DFT results

CoNi<sub>5</sub>In<sub>2</sub> [No. 139] was studied in PBEsol, where its elastic constant C13 equals 152.3 GPa, its elastic constant C33 equals 239.3 GPa, its elastic constant C44 equals 107.8 GPa, its largest spin moment on one atom equals 1.394 μB, its Poisson's ratio (Hill average) equals 0.322 and its longitudinal speed of sound in a polycrystal equals 5.332 km/s.
Mo<sub>2</sub>CrNbN<sub>4</sub> [No. 164] was studied in BLYP, where its density of states within about 0.2 eV of the Fermi level equals 0.494 states/eV per atom.
Mn<sub>3</sub>ZnGe<sub>2</sub> [No. 191] was studied in HSE06, where its net moment equals 1.45 μB per atom.
Within rVV10, C<sub>6</sub>H<sub>7</sub>NO<sub>3</sub> [No. 11] (at 3 gigapascals) (remark: doubtful) is found to have a hole mass (harmonic mean over directions) of 2.063 m_e.
Cd<sub>2</sub>Sn<sub>2</sub>HgTe<sub>5</sub> [No. 2] (P-1-type order, 56% pairs of dissimilar atoms) was studied in HSE06 (remark: doubtful: it includes the strain energy of another functional's geometry), where its energy relative to the C2/m order equals -1.102 meV/atom.
L12 Ni<sub>3</sub>Ge [No. 221] was studied in PBEsol, where its elastic constant C44 equals 121.3 GPa, its Poisson's ratio (Hill average) equals 0.303, its longitudinal speed of sound in a polycrystal equals 6.084 km/s, its transverse speed of sound in a polycrystal equals 3.234 km/s and its elastic Debye temperature equals 484.4 K. Experimentally, it has a C44 of 103 GPa (single crystal).
Within SevenNet-l3i5 (machine-learned potential), VCrP [No. 162] (remark: doubtful: it relaxed to a cell whose proportions differ from the given one's by over 8%) is found to have an elastic constant C11 of 170.1 GPa, an elastic constant C12 of 153.7 GPa, an elastic constant C13 of 137.0 GPa, an elastic constant C33 of 206.8 GPa and an elastic constant C44 of 23.11 GPa.
Within ωB97X, C<sub>22</sub>Br<sub>14</sub> [No. 12] is found to have a theoretical band gap of 6.70 eV.
Within HSE06, NbSTe [No. 8] (at 3 gigapascals) is found to have a theoretical band gap of 0.00 eV.
ordered CsSrP<sub>0.5</sub>As<sub>0.5</sub> [No. 99] was studied in B1WC, where its theoretical smallest direct gap equals 2.117 eV.
Within LDA, Nb<sub>2</sub>TaSiGe<sub>5</sub> [No. 5] is found to have a density of states within about 0.2 eV of the Fermi level of 0.387 states/eV per atom.
Within PET-MAD-S 1.6 (machine-learned potential), InAlS3 [P63/mmc] (-1% biaxial strain in the (10-10) plane) is found to have a volume of 20.5 Å³ per atom.
Within LDA+U, CuAg2N [C2/m] is found to have a density of states within about 0.2 eV of the Fermi level of 0.426 states/eV per atom.
Within HSE06, Al4ZrTi2O12 [R-3] (-1.5% uniaxial strain along [11-20]) is found to have a theoretical band gap of 4.85 eV.
CsAgPtF<sub>6</sub> [No. 149] (in the unit cell of RbAgPtF<sub>6</sub>) was studied in r²SCAN (remark: doubtful), where its mean electron mass equals 3.27 electron masses.
Within r²SCAN, Li<sub>3</sub>NbS<sub>2</sub>Se<sub>2</sub> [No. 35] (-1.6% isotropic strain within the (100) plane) (remark: doubtful) is found to have a hole mass (harmonic mean over directions) of 1.811 m_e.